DFT results

HSE06@PBE predicts that tricalcium tungstate in R-3 has a calculated lowest direct band-gap energy E$_{dir}$ of 5.220 eV.

GFN1-xTB (tight binding) predicts that ordered AlP$_{0.5}$As$_{0.25}$Sb$_{0.25}$ in Pmm2 (+1.5% axial strain in the [001] direction) has a cell volume per atom of 22.3 Å^3/atom.

GGA-PBEsol gives HfSi5N8 in I-4 (-0.8% uniaxial strain along [001]) a strain energy E$_s$ of 0.288 meV/atom and an axial stress under uniaxial loading (tensile positive) of -1.019 GPa.

GGA-PBEsol predicts that ordered AlP$_{0.5}$As$_{0.5}$ in P3m1 (-3% axial strain in the [0001] direction) has a cell volume per atom of 21.3 Å^3/atom.

r2SCAN meta-GGA predicts that gold in Fm-3m has an elastic modulus C$_{44}$ of 25.98 GPa. As measured, Au (Fm-3m) has a C44 of 42 GPa (fcc, 298 K).

r2SCAN meta-GGA predicts that MgAg2 in Immm (-2.25% uniaxial strain along [001], other dimensions held) has a min. optical phonon freq. at Γ (imag. as negative) of 111.4 cm⁻¹.

r2SCAN meta-GGA gives Cu$_3$NiO$_3$ in R-3c a maximum atom-resolved spin moment of 1.510 μB.

r2SCAN meta-GGA gives AuCNS in P6$_3$mc (remark: without LO-TO splitting) a highest phonon wavenumber at q = 0 (without LO–TO splitting) of 2231 cm⁻¹.

GGA-PBEsol gives HfZr$_2$Nb$_2$N$_5$ in I4mm (at a pressure of 20 GPa) a calculated band gap of 0.00 eV.

DFT-LDA gives Zr$_3$CN$_2$ in C2/m (C2/m-type order, 50% pairs of dissimilar atoms) (remark: doubtful: it includes the strain energy of another functional's geometry) an energy measured from that of the C2/m ordering with an unlike-pair fraction of 44% of -0.357 meV/atom.

DFT-LDA gives SrO in P63/mmc (started as P63/mmc) a cell volume per atom of 19.4 Å^3/atom. As measured, SrO (Fm-3m) has a volume of 17.19 Å³/atom (298 K, diffraction).

DFT-LDA gives YRe$_2$SiC in Cmcm (+4.5% [001]/[010] shear strain) a density of states within about 0.2 eV of the Fermi energy of 0.412 states/eV per atom.